First-principles data

Formula & Symmetry & experiment & Method & Result \\
\hline
zinc-blende AlP & F-43m & density 2.4 g/cm³ (cubic, 300 K), cohesive energy 4.31 eV per atom (with the zero-point energy taken out) & r²SCAN & density 2.34 g/cm³; energy above competing phases -587 meV/atom; cohesive energy 4.23 eV/atom \\
AsAuS & Pca2$_{1}$ & - & r2SCAN+rVV10 & density 7.70 g/cm³; energy above competing phases 5 meV/atom; cohesive energy 3.42 eV/atom \\
Hf$_{2}$Sb$_{3}$Sc$_{3}$ & P6$_{3}$/mcm & - & r²SCAN & density 7.93 g/cm³; energy above competing phases 42 meV/atom; cohesive energy 4.87 eV/atom; states at Fermi level 0.49 per eV per atom \\
BiOSc$_{2}$ & P4/nmm & - & r²SCAN & density 6.97 g/cm³; energy above competing phases 52 meV/atom; cohesive energy 5.30 eV/atom; states at Fermi level 0.46 per eV per atom \\
Ba$_{3}$NaO$_{21}$Ta$_{3}$Ti$_{5}$ & Cmc2$_{1}$ & - & r²SCAN & density 6.08 g/cm³; energy above competing phases 26 meV/atom; cohesive energy 6.72 eV/atom \\
In$_{3}$LiP$_{2}$S$_{2}$ & Fmm2 & - & r²SCAN & density 4.05 g/cm³; cohesive energy 3.35 eV/atom \\
Al$_{7}$Fe$_{9}$O$_{24}$ & P1 & - & r2SCAN+U & density 4.46 g/cm³; energy above competing phases 34 meV/atom \\
Rh$_{4}$Sc$_{3}$Zn & R$\bar{3}$m & - & r²SCAN & density 8.13 g/cm³; energy above competing phases 5 meV/atom; cohesive energy 5.38 eV/atom; states at Fermi level 0.27 per eV per atom \\